## Ga3S4 (C2/m)
r²SCAN+D4 results
volume: 18.3 Å³ per atom

## C₂₂H₂₄S₂ (#2)
r²SCAN+D4 results
volume: 9.2 Å³ per atom
measured: volume = 9.79 Å³/atom (300 K, diffraction)

## Pd₅Ag (#123)
EAM (force field) results
volume: 15.1 Å³ per atom

## Sr₂Ta₃O₈ (#12)
PBEsol results
volume: 14.2 Å³ per atom

## TiFePb (#194)
PBEsol results
remark: not the ground state
volume: 16.1 Å³ per atom

## GaBSbAs (Pmm2)
TPSS results
volume: 20.8 Å³ per atom

## BaMgCu2P2 (P-3m1), +3% biaxial strain in the (10-10) plane
SevenNet-0 (machine-learned potential) results
volume: 19.6 Å³ per atom

## HfNbPtS₆ (#156), -4.5% equibiaxial strain in (0001)
r²SCAN+D3(BJ) results
volume: 18.9 Å³ per atom

## Ca₂Al₂Se₃Te₂ (#164)
vdW-DF results
volume: 31.1 Å³ per atom

## C₁₃H₁₆Ru (#2), 8 GPa
rVV10 results
volume: 6.7 Å³ per atom
measured: C13H16Ru (P-1) at ambient pressure: volume = 8.54 Å³/atom (100 K, diffraction)

## CaCu3O4 (Cmmm)
MACE-MPA-0 (machine-learned potential) results
volume: 12.3 Å³ per atom

## Ga2AsBi (I-42d)
r2SCAN results
volume: 27.0 Å³ per atom

## beta-quartz-type AlPO₄, +2% equibiaxial strain in (0001)
PBEsol results
volume: 14.6 Å³ per atom
measured: unstrained AlPO4 (P3221): volume = 12.88 Å³/atom (298 K, diffraction)

## Cu5Hg2Al (I4/mmm)
vdW-DF2 results
remark: doubtful: it relaxed to a cell whose proportions differ from the given one's by over 8%
volume: 15.5 Å³ per atom

## IrAl₂ (#225)
SCAN results
volume: 16.4 Å³ per atom

## Mn2Co3Pt4Ni3 (P2/m)
MACE-MPA-0 (machine-learned potential) results
volume: 13.1 Å³ per atom

## SnSi₇C₂Ge₆ (#160), +0.8% equibiaxial strain in (0001)
r2SCAN results
volume: 19.5 Å³ per atom

## D03 Fe₃Si
PBEsol results
volume: 10.6 Å³ per atom
measured: volume = 11.34 Å³/atom (diffraction)

## C6F4I2 (P21/c), -1% biaxial strain in the (001) plane
PET-MAD-S 1.6+D3(BJ) (machine-learned potential) results
volume: 17.8 Å³ per atom
measured: unstrained C6F4I2 (P21/c): volume = 17.39 Å³/atom (180 K, diffraction)

## chalcopyrite CdGeAs₂ (#122)
LAK results
volume: 26.8 Å³ per atom

## Cd₂Zr₃O₈ (#12), +1.5% equibiaxial strain in (010)
r2SCAN results
volume: 14.6 Å³ per atom

## Ta₂Re₂S₇Te (#156)
r²SCAN+D3(BJ) results
volume: 19.4 Å³ per atom

## Cs₃RbO₈ (#5)
SevenNet-l3i5 (machine-learned potential) results
remark: doubtful: it relaxed to a cell whose proportions differ from the given one's by over 8%
volume: 23.7 Å³ per atom

## HfTi₂Fe₃Ir₃Ga₃ (#44)
r2SCAN results
volume: 13.6 Å³ per atom